Calculations on V3S (space group P42/nbc, #133) with DFT-r2SCAN yield an orientation-averaged linear CTE (1000 K) of 9.6 ppm/K and an orientation-averaged linear CTE (1300 K) of 9.8 ppm/K.
Calculations on Ba3MnNb2O9 (space group P-3m1) with r²SCAN+U yield an orientation-averaged linear CTE (1000 K) of 11.2 ppm/K and an orientation-averaged linear CTE (1300 K) of 11.3 ppm/K.
Calculations on NiAs-type chromium monotelluride with DFT-r2SCAN yield an orientation-averaged linear CTE (100 K) of 12.4 ppm/K, an orientation-averaged linear CTE (200 K) of 15.3 ppm/K, an orientation-averaged linear CTE (300 K) of 16.0 ppm/K, an orientation-averaged linear CTE (400 K) of 16.2 ppm/K, an orientation-averaged linear CTE (500 K) of 16.4 ppm/K and an orientation-averaged linear CTE (700 K) of 16.5 ppm/K. When CrTe (P63/mmc) is measured, the linear thermal expansion coefficient is -9.6 10⁻⁶/K (280 to 340 K, variable-temperature X-ray diffraction).
Calculations on Ta5Ga3 (space group I4/mcm, #140) with DFT-r2SCAN yield an orientation-averaged linear CTE (100 K) of 5.3 ppm/K, an orientation-averaged linear CTE (200 K) of 6.9 ppm/K, an orientation-averaged linear CTE (300 K) of 7.4 ppm/K, an orientation-averaged linear CTE (400 K) of 7.6 ppm/K, an orientation-averaged linear CTE (500 K) of 7.7 ppm/K and an orientation-averaged linear CTE (700 K) of 7.8 ppm/K.